LDA gives Co2Fe3 (space group C2/m, #12) (-2.4% biaxial strain in the (001) plane) a magnetic moment of 2.3 Bohr magnetons per atom.
r²SCAN gives Cu2ZnBr4 (space group P-42m, #111) (remark: without LO-TO splitting) a highest Γ-point phonon frequency of 205 cm⁻¹.
r²SCAN predicts that BaBi2S2O4 (space group C2, #5) has a computed electronic band gap of 1.2 eV.
PET-OMat-S (machine-learned potential) predicts that CN (space group Pnnm, #58) (-1.5% biaxial strain in the (010) plane) has a frequency of the lowest Γ-point optical mode (negative values denote imaginary frequencies) of 231.0 cm⁻¹.
HISS gives diamond cubic Si (remark: without LO-TO splitting) a highest Γ-point phonon frequency of 544 cm⁻¹. In the lab, Si (Fd-3m) shows a highest zone-centre phonon of 520 cm⁻¹ (diamond cubic, single crystal, micro-Raman).
HSE gives Hg4As5P3 (space group P1, #1) a computed electronic band gap of 1.3 eV.
HSE06+D3(BJ) predicts that YLu2F3Br6 (space group C2/m) has a computed electronic band gap of 4.8 eV.
HSE gives TaRh2Al (space group P4/mmm, #123) a volume of 14 Å^3/atom.
HSE predicts that Mn2Sn (space group P4/nmm, #129) (remark: doubtful) has a volume of 20 Å^3/atom. Experiment gives Mn2Sn (P63/mmc) a volume of 15.23 Å³/atom (diffraction).
Tersoff (force field) predicts that cubic GaAs (+2.25% shear strain between [110] and [001]) has a frequency of the lowest Γ-point optical mode (negative values denote imaginary frequencies) of 348.4 cm⁻¹.
r2SCAN+D3(BJ) predicts that TaW2 (space group Cmmm, #65) has a near-Fermi-level density of states (DOS, window half-width ≈ 0.2 eV) of 0.412 states/eV per atom.
MACE-MPA-0 (machine-learned potential) predicts that Sr2Li2CoO2S2 (space group I4/mmm, #139) (remark: doubtful: it relaxed to a cell whose proportions differ from the given one's by over 8%) has a G_Hill of 43.58 GPa, an isotropic Young's modulus in the Voigt–Reuss–Hill (VRH) scheme of 108.0 GPa, an elastic stiffness constant C11 of 138.4 GPa, an elastic stiffness constant C12 of 49.29 GPa, an elastic stiffness constant C13 of 37.16 GPa and an elastic stiffness constant C33 of 104.0 GPa.